We ran GGA-PBEsol on indium mononitride (InN) in F-43m and found that its Hill-averaged shear modulus G_H is 52.16 GPa, its E_Hill is 138.6 GPa, its energy difference ΔE with respect to the wurtzite phase is 10.87 meV/atom, its Poisson's ratio (Voigt–Reuss–Hill average) is 0.328, its Vickers hardness predicted by an empirical model is 7.876 GPa and its polycrystalline P-wave velocity is 5.443 km s⁻¹. Experiment gives InN (P63mc) a nanoindentation hardness of 8.8 GPa (295 K, nanoindentation on the basal faces). When ordered SrZr₀.₅Ti₀.₅O₃ in Amm2 (in the Ba₂ZrTiO₆ lattice) is calculated with GGA-PBEsol, the calculated minimum direct energy gap is 3.203 eV.